Calculated properties

| compound | symmetry | system | functional | remark | result | experiment |
|---|---|---|---|---|---|---|
| trigonal SnGaCaH | P3m1 | - | DFT (PBE) | - | density ρ 4.598 g/cm³; mean nearest-neighbor separation 2.168 Å; cell parameter a 4.390 Å; lattice constant c 4.965 Å; mean Ca-site bond distance (CN = 3) 2.541 Å | a = 4.385, c = 4.968 Å (diffraction) |
| K5PS4Cl2 | Amm2 | - | DFT (r2SCAN) | - | enthalpy of formation -1.48 eV/atom | - |
| PbRu2NbO6 | P4/mmm | - | DFT (r2SCAN) | doubtful | magnetic moment per atom 0.10 μ_B/atom | - |
| rhombohedral In3GaCdZnO8 | R3m | - | r²SCAN+D3(BJ) | - | enthalpy of formation -1.78 eV/atom | - |
| monoclinic OsSbSe | P21/c | biaxially strained by +1.6% in the (001) plane | DFT (PBEsol) | - | mean atomic volume 20.2 Å^3/atom | - |
| rhombohedral TaNbLi2Se6 | R-3 | - | PET-OMAD-S (machine-learned potential) | - | enthalpy of formation -0.76 eV/atom | - |
| rhombohedral Hf2CSi | R-3m | biaxially strained by +2% in the (0001) plane | DFT (PBE) | - | cell parameter a 3.362 Å; lattice constant c 19.54 Å; density ρ 10.34 g/cm³; mean nearest-neighbor separation 2.429 Å; shortest center-to-vertex distance in the Si coordination polyhedron 2.794 Å; maximum distance from Si to its first-shell neighbors 2.794 Å | - |
| GaAs | - | +4.5% [110] uniaxial strain, lateral dimensions fixed | DFT (PBE) | - | energy difference ΔE with respect to the unstrained lattice 15.75 meV/atom; uniaxial stress (+ tensile, − compressive) 4.674 GPa | - |
| orthorhombic Al2CuAgNi2 | Amm2 | biaxially strained by +3.6% in the (001) plane | DFT (PBEsol) | - | cell parameter a 4.169 Å; b lattice parameter 5.390 Å; lattice constant c 8.388 Å; density ρ 6.039 g/cm³; mean nearest-neighbor separation 2.470 Å; shortest center-to-vertex distance in the Al coordination polyhedron 2.457 Å | - |
| orthorhombic Si5C4Ge | Imm2 | - | DFT (LDA) | - | mean atomic volume 11.6 Å^3/atom | - |
| monoclinic PbMg2GeO4 | Cm | - | rev-vdW-DF2 | doubtful | direction-averaged hole mass mh (harmonic mean) 1.528 m_e | - |
| SrCd | Pm-3m | - | DFT (PBE) | - | enthalpy of formation -0.33 eV/atom | - |
| rock salt CrN | - | - | SevenNet-l3i5 (machine-learned potential) | not the ground state | mean atomic volume 9.0 Å^3/atom | volume = 8.92 Å³/atom (diffraction) |
| rhombohedral GaP | R-3m | (10-10) biaxial strain, ε∥ = -2.4%, ε⊥ = 0 | DFT (PBE) | - | mean nearest-neighbor separation 2.274 Å; shortest center-to-vertex distance in the Ga coordination polyhedron 2.361 Å; maximum distance from Ga to its first-shell neighbors 2.427 Å | - |
| orthorhombic AgMo | Cmmm | [010]–[100] shear strain: +2.25% | DFT (r2SCAN) | without LO-TO splitting | highest-frequency Γ mode without LO–TO splitting 204 cm⁻¹ | - |
| Y6ScInN8 | C2/m | -1% biaxial strain in the (001) plane | PET-OMat-S (machine-learned potential) | - | energy difference ΔE with respect to the unstrained lattice 3.119 meV/atom; direction-averaged in-plane stress σip (positive for tension) -3.589 GPa | - |
| trigonal MnCdO2 | P3m1 | - | DFT (PBEsol) | - | enthalpy of formation -1.11 eV/atom | - |
| GeSe | - | sheet | HSEsol | - | calculated minimum vertical band gap 1.216 eV | - |
| rhombohedral NiCu5O8 | R-3m | - | DFT (PBEsol) | doubtful | enthalpy of formation -0.68 eV/atom | - |
| tetragonal IrCeKO4 | I4mm | - | DFT (PBEsol) | - | density ρ 7.753 g/cm³; mean nearest-neighbor separation 2.086 Å; cell parameter a 3.926 Å; lattice constant c 12.10 Å; mean distance between the Ce site and its first-shell neighbors 2.098 Å | - |
| orthorhombic GaB7N8 | Imm2 | at a pressure of 1 GPa | B3LYP | - | calculated band gap 2.73 eV | - |
| monoclinic Ti3HfSi4 | Pm | - | PET-OMat-S (machine-learned potential) | - | enthalpy of formation -0.77 eV/atom | - |
| monoclinic VNbO5 | Cm | biaxially strained by -2.4% in the (001) plane | DFT (PBEsol) | - | energy difference ΔE with respect to the unstrained lattice 15.92 meV/atom; direction-averaged in-plane stress σip (positive for tension) -7.739 GPa | - |
| La2YLuO6 | P3m1 | - | DFT (PBEsol) | - | mean atomic volume 14.3 Å^3/atom | - |